Simulation summary

formula	symmetry	case	expt.	method	remark	result
Fe3Ni3Sb2As	P-6	-	-	PET-OMat-S (machine-learned potential)	not the ground state	volume 14.8 Å³ per atom
NbIrTiAl	F-43m	-	-	optB88-vdW	not the ground state; without LO-TO splitting	highest-frequency Γ mode without LO–TO splitting 297 1/cm
Al3Sb2As	Cm	-	-	MACE-MPA-0 (machine-learned potential)	-	wavenumber of the lowest-lying optical phonon at the Brillouin zone centre (negative if imaginary) 51.58 1/cm
monoclinic MgSiP2O8	C2/m	-	-	DFT-PBEsol	-	conduction-band effective mass 0.47 m_e
orthorhombic CdZn2Se3	I2_12_12_1	-	-	hybrid DFT (HSE06)	-	alloy formation enthalpy from the P6222 parent compounds ZnSe and CdSe 13.31 meV/atom
monoclinic SnZn2Te2Se2	P2	at 2 GPa	-	DFT (LDA)	-	volume 25.7 Å³ per atom
tetragonal ordered Hg0.25Cd0.75Te	I-42m	-	Hg0.25Cd0.75Te (alloy, F-43m): optical gap 1.03 eV (film, electrodeposited, annealed at 300 C, optical absorption)	hybrid DFT (HSE06)	-	computed energy gap 1.08 eV
hexagonal Ti2NP	P6_3/mmc	-	-	OFR2	-	DOS within ~0.2 eV of EF 0.262 states/eV per atom
trigonal ordered Si0.4375Ge0.5625	P3m1	+0.8% uniaxial strain along [0001]	-	WC	-	volume 21.7 Å³ per atom
LaTiTaO6	P-31c	+0.5% biaxial strain in the (0001) plane	-	DFT-PBEsol	-	total energy per atom referenced to zero strain 0.629 meV/atom; mean in-plane stress (negative in compression) 1.510 GPa
hexagonal Ti5Mg	P-6m2	-	-	DFT (r2SCAN)	-	DOS within ~0.2 eV of EF 0.870 states/eV per atom
tetragonal TlLi2PO4	I-42m	-	-	TPSSh	-	computed energy gap 4.22 eV
tetragonal Hg2CdBeTe4	P-42m	-	-	DFT (r2SCAN)	-	mh* (harmonic average over directions) 0.174 m_e
tetragonal SnCd2SiP4	I-4	+2.4% biaxial strain in the (110) plane	-	DFT (r2SCAN)	doubtful	average high-frequency dielectric constant 10.41; n_avg (long-wavelength limit, mean over directions) 3.226
monoclinic Pt2Ta2HfS10	C2/m	+1.5% biaxial strain in the (100) plane, other dimensions held	-	r²SCAN+D3(BJ)	-	computed energy gap 0.00 eV
LT-PtTiGe	-	-3% biaxial strain in the (110) plane	-	GW (G0W0@PBE)	-	computed lowest direct bandgap 1.978 eV
triclinic Ca2Ta2O7 (calcium pyrotantalate)	P-1	-	-	DFT (r2SCAN)	-	theoretical density 5.639 g/cm³; mean distance to the closest neighbouring atom 1.945 Å; lattice parameter a 6.918 Å; cell parameter along the b axis 7.303 Å; cell parameter along the c axis 7.306 Å; Ta-site bond distance averaged over the first neighbor shell 1.898 Å
tetragonal Al2Au2Y	I4/mmm	-	-	DFT-PBEsol	-	wavenumber of the lowest-lying optical phonon at the Brillouin zone centre (negative if imaginary) 69.60 1/cm; basal-plane ρe-ph at 300 K 15.43 uOhm cm; phonon-limited resistivity along the c axis at 300 K 21.42 uOhm cm; electron-phonon mass enhancement parameter λ 0.537; electron mean free path at 300 K 6.737 nm
monoclinic W2NbS4Te2	Cm	at 4.5 GPa	-	rVV10	-	wavenumber of the lowest-lying optical phonon at the Brillouin zone centre (negative if imaginary) 79.97 1/cm
In2NSb	R3m	-	-	v2-sregTM	-	computed energy gap 0.00 eV
rhombohedral Hg3BeTeS3	R3m	-	-	PET-OMat-S (machine-learned potential)	-	volume 25.6 Å³ per atom
Ca3YPt4Cd2	C2	-	-	mTASK	-	computed energy gap 0.00 eV
LaIrCu	Imma	-	-	DFT (r2SCAN)	-	electron-phonon mass enhancement parameter λ 0.423; electron mean free path at 300 K 4.706 nm
L10 FeNi	-	-1.5% uniaxial strain along [100]	unstrained FeNi (alloy, Fm-3m): saturation moment per atom 1.64 μB (magnetic induction)	DFT (r2SCAN)	-	net magnetic moment μ 1.75 Bohr magnetons per atom